Calculated properties

compound, symmetry, functional, result, measured
cesium thallium fluoride (CsTlF₂), "Fm3̄m, cubic", r2SCAN+rVV10, density ρ 7.42 g cm⁻³; energy above the lowest-energy combination of other phases 119 meV atom⁻¹; E_coh per atom 3.51 eV per atom, -
RbK2TbCl6, R3, r2SCAN, static k value 6, -
BaGaO(BO₃), "P3, trigonal", r2SCAN, cell volume per atom 14 Å3/atom, -
Zn3BeTe4, I-42m, "HSE06, on the structure from r2SCAN+rVV10", ε∞ (HSE06) 7.23, -
ZrRe2, Fd-3m, anisotropic Eliashberg theory in r2SCAN, r2SCAN superconducting critical temperature from the anisotropic Eliashberg equations 17.8 K, "ZrRe2 (Laves, P63/mmc): superconducting temperature 6.8 K"
TiCrP, P-62m, r2SCAN, cell volume per atom 13 Å3/atom, volume 12.96 Å³/atom (diffraction)
gallium aluminum vanadium oxide (GaAlV₂O₈), "Cm, monoclinic", HSE06, theoretical Eg (direct) 3.87 eV, -
1T-TiTe₂, -, r2SCAN+D3, total magnetic moment per atom 0.0 μ_B/atom, -
silver gold sulfide (Ag₉Au₇S₈), "R3̄m, rhombohedral", HSE06, theoretical Eg (direct) 1.77 eV; bandgap calculated with spin–orbit coupling (SOC) 1.73 eV, -
Na2MgF4, Pbca, r2SCAN+rVV10, cell volume per atom 12 Å3/atom, -
LiBeSi, P63/mmc, "a learned potential, on a structure that the potential relaxed and DFT didn't", "equilibrium volume V0 from ML force field relaxation only (no DFT relaxation) 12.43 Å3/atom; formation energy from a machine-learning potential on its own relaxed structure without DFT relaxation -0.012 eV per atom; energy relative to competing phases from a machine-learning potential, on a geometry optimized with the potential but not with DFT 135 meV atom⁻¹", -
Cu₂MgGeSe₄, "Pc, monoclinic", DD-r2SCANH with spin-orbit coupling, excess of the smallest direct bandgap over the fundamental bandgap at the DD-r2SCANH level 0.00 eV, -
KGeIO₆, "P312, trigonal", HSE06+D3, theoretical Eg (direct) 5.04 eV; density ρ 4.34 g cm⁻³; energy above the lowest-energy combination of other phases 20 meV atom⁻¹, -
Ba-Hg compound BaHg₃, "P6₃/mmc, hexagonal", r2SCAN, "intraband plasma energy at the r2SCAN level 4.15 eV; 300 K resistivity of 8-nm-wide square nanowires calculated with the r²SCAN functional 58.0 micro-ohm cm; phonon contribution to the resistivity at 77 K (Ziman formula, r2SCAN meta-GGA) 17.07 micro-ohm cm; temperature coefficient of the phonon-limited resistivity at room temperature in r2SCAN 0.34 % per K; Drude relaxation time at room temperature (r2SCAN) 4.1 fs; maximum-to-minimum directional resistivity ratio 1.92", -
HfNI, "Pmmn, orthorhombic", "HSE06, on the structure from r2SCAN+D4, of the electrons alone, at long wavelengths", index of refraction calculated with HSE06 2.292; HSE06-calculated refractive-index anisotropy Δn 0.428, -
cesium titanium sulfide (Cs₂TiS₃), "Cmcm, orthorhombic", HSE06, theoretical Eg (direct) 2.28 eV, -